DFT (PBE) run on ZrTiSe4, sheet, +0.8% biaxial strain in its plane finished: average nearest-neighbor distance = 2.611 angstrom, height difference Δz between the highest and lowest atoms = 3.152 angstrom, d_min(Zr–first shell) = 2.689 angstrom, distance from Zr to its farthest first-shell neighbor = 2.691 angstrom
DFT (PBEsol) run on tetragonal MnRbTe2 (I-4m2, tetragonal), +3% (001) biaxial strain, out-of-plane dimension fixed finished: magnetic moment = 1.0 Bohr magnetons per atom
LDA+U run on CuGaO2 (P3m1), on the lattice of CuAlO2 finished: calculated bandgap energy = 0.0 eV; vs experimental value: unstrained CuGaO2 (delafossite): optical gap 3.6 eV (direct absorption edge)
DFT (PBEsol) run on monoclinic NiPdGeSi (Pm, monoclinic), -3% uniaxial strain parallel to [100] finished: cell volume per atom = 14 Å^3/atom
DFT-LDA run on tetragonal NbTiSr2O6 (P4/mmm, tetragonal), (001) in-plane biaxial strain of +1.5% finished: DOS near E_F (about ±0.2 eV) = 0.217 states/eV per atom
DFT (PBE) run on tetragonal ordered Sn0.5Si0.5C (P-4m2, tetragonal), cell parameters taken from GeSiC2 finished: calculated bandgap energy = 1.1 eV
r2SCAN meta-GGA run on tetragonal ZrIrP2 (P4/nmm, tetragonal) finished: DOS near E_F (about ±0.2 eV) = 0.409 states/eV per atom, shear modulus (VRH average) = 66.00 GPa, Hill-averaged Young's modulus = 175.1 GPa, elastic stiffness constant C11 = 230.6 GPa, elastic stiffness constant C12 = 186.8 GPa, elastic stiffness constant C13 = 102.6 GPa
DFT (PBE) run on hexagonal AlIn2N3 (P6_3mc, hexagonal) finished: frequency of the lowest Γ-point optical mode (negative values denote imaginary frequencies) = 52.25 cm-1
r2SCAN meta-GGA run on SiO2 (Pccn), +1% biaxial strain in the (100) plane finished: electron effective mass m* = 0.52 m0; vs experimental value: SiO2 (amorphous): electron mass 0.5 m_e (film, tunnelling effective mass, thermally grown thin oxide, Fowler-Nordheim tunnelling)
HSE06 hybrid DFT run on NbZrCrN3 (I4mm) finished: maximum local spin moment = 2.724 Bohr magnetons
RPBE run on half-Heusler SnAuSc, +3% uniaxial strain parallel to [001] finished: strain energy E_s = 4.887 meV atom⁻¹, uniaxial stress σ (positive in tension) = 2.247 GPa
RPBE run on SiSn (P-3m1) finished: ⟨v_F⟩ = 4.569 10⁵ m/s
DFT (PBEsol) run on hexagonal Ga3Pd2La (P6/mmm, hexagonal), (10-10) in-plane biaxial strain of +1.2% finished: cell volume per atom = 18 Å^3/atom; vs experimental value: unstrained Ga3Pd2La (P6/mmm): volume 18.29 Å³/atom (diffraction)
DFT (PBEsol) run on monoclinic H2CdTiO4 (Pm, monoclinic) finished: volumetric mass density = 5.001 g/cm3, average nearest-neighbor distance = 1.418 angstrom, cell parameter a = 4.627 angstrom, length of lattice vector b = 3.079 angstrom, c-axis length = 5.274 angstrom, β angle of the conventional unit cell = 91.09 °
DFT-LDA run on trigonal LuLaO3 (P3m1, trigonal) finished: B_0 = 150 GPa
PBE+D3(BJ) run on Ag2H2PCl (Amm2), at 12 GPa finished: DOS near E_F (about ±0.2 eV) = 0.064 states/eV per atom